Computed values

GeLiRhTi in F-43m, same cell size and shape as LiHfRhGe | LMBJ | calculated E_gap: 1.14 eV
NaIH6 in R-3m | vdW-DF-C09 | calculated E_gap: 0.50 eV
γ-O2Te | HSE06 | calculated E_gap: 4.25 eV [experiment: O2Te (α, P41212): optical gap 3.75 eV]
LaO8V2Y in I-4m2 | TM | calculated E_gap: 3.03 eV
SiO2 in P1 | HSE06 | calculated E_gap: 7.52 eV [experiment: SiO2 (P3221): optical gap 9.65 eV (low-loss EELS onset)]
ScBiS2 in C2/c | HISS | calculated E_gap: 0.00 eV
As4B3In in P-4m2 | HSE06 (remark: doubtful) | calculated E_gap: 0.62 eV
Sc4Al3N7 in R-3m | DD-PBE0+SOC | calculated E_gap: 0.99 eV
Sn6Se2TeS3 in C2 | HSE06 | calculated E_gap: 0.00 eV
MgSnO3 in C2/m | evGW0@r2SCAN | calculated E_gap: 4.60 eV [experiment: MgSnO3 (phase not stated): optical gap 3.38 eV (film, direct allowed, spray-deposited from 1:1 Mg:Sn solution, annealed at 500 C, Tauc plot)]
CuKMgS2 in P2/c, +4.5% shear deformation between [001] and [010] | LDA | calculated E_gap: 2.39 eV
Cd5MgS6 in C2/m | HSE06 | calculated E_gap: 1.43 eV
ZrTiTe4 in P2/m, +1.2% biaxial strain in the (100) plane | HSE06+D3(BJ) | calculated E_gap: 0.00 eV
TaTiW2 in Imm2, same cell size and shape as TaW2Mo | PBEsol | calculated E_gap: 0.00 eV
Ga4HfSb4Ta3 in I4mm | HSE06 | calculated E_gap: 0.00 eV
monoclinic Ba2BiO6Ta, +2% axial strain in the [001] direction | HSE06 | calculated E_gap: 3.42 eV [experiment: Ba2BiO6Ta (R-3): band gap 3.2 eV (film, 40 nm, optical absorption)]